When monoclinic Sb2Ti4O11 in C2/m, no. 12 is calculated with LDA+U, the computed E_g (direct) is 2.622 eV.
We ran GW (G0W0@HSE06) on orthorhombic InAlAsSb in Pmm2, no. 25 (-1.2% biaxial strain in the (100) plane) and found that its computed E_g (direct) is 1.251 eV.
We ran HSE on cubic MgScIrPb in F-43m, no. 216 (on the lattice of MgScIrSn) and found that its computed E_g (direct) is 1.040 eV.
We ran MS-B86bl on TiSi3C4 in P3m1 (+1.6% uniaxial strain along [0001]) and found that its computed E_g (direct) is 1.464 eV.
When Na2AlGaS4 in I-42m (on the lattice of Na2AlGaSe4) is calculated with r²SCANh, the computed E_g (direct) is 3.696 eV.
We ran r²SCAN on orthorhombic Sc2SSe2 in Immm, no. 71 and found that its computed E_g (direct) is 1.356 eV.
When trigonal Ga2AlN3 in P3m1, no. 156 (at 20 GPa) is calculated with GW (G0W0@HSE06), the computed E_g (direct) is 4.886 eV. Measurements on Ga2AlN3 (alloy, P63mc) find a band gap of 4.09 eV (film, photoluminescence peak).
When orthorhombic KAgCu2Br4 in I222, no. 23 is calculated with HSE, the computed E_g (direct) is 3.886 eV and the m_h* (harmonic average over directions) is 1.250 m0.
When wurtzite ZnO in P63mc (+3.6% shear strain between [1-100] and [11-20]) is calculated with mBJ, the computed E_g (direct) is 2.582 eV. Experimentally, unstrained ZnO (wurtzite, P63mc) has a band gap of 3.2 eV.
When trigonal Mg2Al2S2Se3 in P-3m1, no. 164 (-4.5% uniaxial strain along [1-100]) is calculated with HSE06+D3, the computed E_g (direct) is 2.378 eV, the elastic strain energy is 13.41 meV per atom and the axial stress under uniaxial loading (tensile positive) is -4.236 GPa.
We ran RS-DDH on monoclinic KRbMg3GeP4 in P2, no. 3 and found that its computed E_g (direct) is 2.280 eV.
When cubic Rb2TlRhF6 in Fm-3m, no. 225 is calculated with B1WC, the computed E_g (direct) is 4.044 eV.
When orthorhombic Cu2HgGeSe2Te2 in Fmm2, no. 42 (-0.8% biaxial strain in the (010) plane) is calculated with HSE (remark: doubtful), the computed E_g (direct) is 0.371 eV.
We ran HSE03 on rhombohedral ordered GaTe0.5Se0.5 in R3m, no. 160 (+1.5% biaxial strain in the (0001) plane) and found that its computed E_g (direct) is 0.888 eV. In the lab, GaTe0.5Se0.5 (alloy, monoclinic, C2/m) shows a band gap of 1.8 eV (nanostructure, photoluminescence).
We ran HSE on Mn2OSe in Fdd2 and found that its computed E_g (direct) is 2.530 eV and its largest single-site spin moment (m_max) is 4.138 Bohr magnetons.
We ran HSE12s on cubic CsRbV2N4 in F-43m, no. 216 and found that its computed E_g (direct) is 1.461 eV.